Ga2Al3N5 in Imm2
functional: DD-RSH-CAM
computed min. direct gap: 5.184 eV
expt.: Al0.6Ga0.4N (alloy, wurtzite, P63mc): band gap 4.72 eV (film, 295 K, optical transmission)

tetragonal Ba2CaRuS6 in #87
functional: HSE
computed min. direct gap: 1.673 eV

orthorhombic ordered Sc0.2In0.6Al0.2N in #44
functional: HSE
computed min. direct gap: 1.605 eV
hole eff. mass (directional harmonic avg.): 0.757 m0
GH: 62.56 GPa
polycrystalline Young's modulus (Hill): 165.6 GPa
Poisson's ratio νH in the Hill approximation: 0.323
longitudinal wave speed cL in a polycrystal: 6.470 km/s

rhombohedral Al6N5As in #146
functional: GGA-PBEsol
computed min. direct gap: 2.049 eV

triclinic ordered Mg0.8Zn0.2S0.2Se0.8 in #1, ε_[001] = -1%, uniaxial
functional: HSE
computed min. direct gap: 3.484 eV
hole eff. mass (directional harmonic avg.): 0.628 m0
energy difference ΔE with respect to the unstrained lattice: 0.461 meV atom⁻¹
uniaxial stress (+ tensile, − compressive): -0.549 GPa

monoclinic Sc3GaAl2N6 in #8, ε_[001] = -1.6%, uniaxial
functional: HSE
computed min. direct gap: 3.867 eV

monoclinic C2H9N4O4As in #9, at 1.5 GPa
functional: HSE06+D3(BJ)
computed min. direct gap: 6.413 eV

monoclinic C7H8N4Te in #4
functional: DD-RSH-CAM
computed min. direct gap: 3.509 eV

tetragonal K2Ba2SbBi in #99
functional: CAM-B3LYP
computed min. direct gap: 3.426 eV

tetragonal ordered Si0.5Ge0.5 in #115, biaxial ε∥ = +0.5%, (100) plane
functional: HSE
computed min. direct gap: 1.155 eV
median of the energy distribution of optical transitions: 4.578 eV
energy difference ΔE with respect to the unstrained lattice: 0.559 meV atom⁻¹
mean in-plane stress (negative in compression): 0.983 GPa

bcc argon
functional: WC
computed min. direct gap: 8.774 eV
expt.: Ar (fcc, Fm-3m): band gap 14.15 eV

hexagonal Li3Sb in P63/mmc
functional: GW (G0W0 from PBEsol)
computed min. direct gap: 2.605 eV
expt.: Li3Sb (Fm-3m): smallest direct gap 3.1 eV (film, optical)

PbS in Amm2, +1.5% biaxial strain in the (001) plane, other dimensions held
functional: HSE
computed min. direct gap: 1.353 eV
energy difference ΔE with respect to the unstrained lattice: 0.940 meV atom⁻¹
mean in-plane stress (negative in compression): 0.393 GPa
expt.: unstrained PbS (rocksalt, Fm-3m): smallest direct gap 0.41 eV (300 K)

tetragonal K3Mg2F7 in #139
functional: r²SCAN
computed min. direct gap: 7.910 eV

monoclinic ordered AgAl0.5Ga0.5STe in #5
functional: HSE
computed min. direct gap: 1.867 eV

monoclinic Ag2CaCl4 in #12
functional: HSE
computed min. direct gap: 3.803 eV

C2H6Cl5TaTe in Cmc21
functional: DFT-LDA
computed min. direct gap: 1.666 eV

C17H10FN3O2 in P-1, at 3 GPa
functional: GW (G0W0 from r2SCAN)
computed min. direct gap: 3.836 eV

tetragonal RbGaHf2O6 in #123
functional: DFT-LDA
computed min. direct gap: 1.744 eV

hexagonal Na3Ba3Sb2Bi in #189, strained +1.2% in shear between [11-20] and [0001]
functional: HSE
computed min. direct gap: 1.256 eV
hole eff. mass (directional harmonic avg.): 0.268 m0
energy difference ΔE with respect to the unstrained lattice: 0.382 meV atom⁻¹
τ_shear: 0.279 GPa

monoclinic C18H14N2O2Se2 in #14
functional: HLE17
computed min. direct gap: 1.957 eV

rhombohedral Pb4CdS4Se in #160, keeping the Pb4GeS4Se lattice
functional: DFT-LDA
computed min. direct gap: 0.557 eV

tetragonal ordered In0.8Ga0.2As in #82, keeping the In4GaP5 lattice
functional: HSE
computed min. direct gap: 1.207 eV
expt.: In0.8Ga0.2As (alloy, zinc blende, F-43m): band gap 0.55 eV (film, 77 K, photoluminescence)

orthorhombic hafnium(IV) oxide in #29, strained +2.25% in shear between [010] and [001]
functional: LAK
computed min. direct gap: 5.320 eV
expt.: unstrained HfO2 (monoclinic, P21/c): smallest direct gap 5.61 eV (powder, 300 K, diffuse reflectance)